DFT results

formula & space group & system & theory & volume [Å³/atom] & lab value \\
\hline
TiNb$_2$O$_3$ & Imma, orthorhombic & - & r2SCAN+U & 12.1 & - \\
wurtzite BaO & - & - & DFT-PBE & 26.3 & - \\
K2Pb2Ge2O7 & P-3 & - & DFT-r2SCAN & 17.6 & - \\
GeSi2H & P-3m1 & - & r2SCAN+rVV10 & 18.5 & - \\
beta-MoSi$_2$ & P6$_2$22, hexagonal & - & DFT-r2SCAN & 13.3 & MoSi2 (I4/mmm): volume = 13.42 Å³/atom (diffraction) \\
Zn$_2$NCl & P$\bar{4}$m2, tetragonal & - & r2SCAN+rVV10 & 15.9 & - \\
CsBiF$_6$ & R$\bar{3}$, rhombohedral & - & DFT-r2SCAN & 18.7 & volume = 18.78 Å³/atom (diffraction) \\
Ra$_2$AcBiO$_6$ & Fm$\bar{3}$m, cubic & - & r2SCANh & 18.3 & - \\
Y$_2$Ta$_6$Ir$_3$B$_8$ & Immm, orthorhombic & no spin & DFT-PBE & 12.7 & - \\
HoRhPb & P-62m & - & DFT-PBE & 22.0 & - \\
Pr$_4$Lu$_2$O$_9$ & C2/m, monoclinic & - & DFT-r2SCAN & 15.2 & - \\
CsCu2NiF9 & Cmmm & - & DFT-r2SCAN & 13.5 & - \\
Sr$_2$MnOsO$_6$ & P4/m, tetragonal & - & DFT-r2SCAN & 11.9 & - \\
InSeCl & P$\bar{3}$m1, trigonal & - & r2SCAN+rVV10 & 26.3 & - \\
CaMo$_6$S$_8$ & P$\bar{1}$, triclinic & no spin & DFT-r2SCAN & 20.4 & - \\
Na2H(OH) & Pnma & - & DFT-PBE & 13.8 & - \\
CrNiRh & Amm2, orthorhombic & - & DFT-r2SCAN & 12.4 & - \\
anticotunnite Li$_2$S & - & - & DFT-HSE06 & 14.2 & Li2S (Fm-3m): volume = 15.62 Å³/atom (diffraction) \\
NaRh2GaP & I4mm & - & r2SCAN+rVV10 & 16.3 & - \\
Cr(SO$_4$)F & P4/n, tetragonal & - & r2SCAN+U & 10.7 & - \\
Na$_4$HgO$_3$ & C2/m, monoclinic & - & DFT-r2SCAN & 16.5 & - \\
KLiS & P4/nmm & - & DFT-PBE & 21.9 & - \\
CsCo2F7 & Pmma & - & r2SCAN+U & 15.0 & - \\
SrAlSbTe$_4$ & Pmma, orthorhombic & - & DFT-r2SCAN & 36.6 & - \\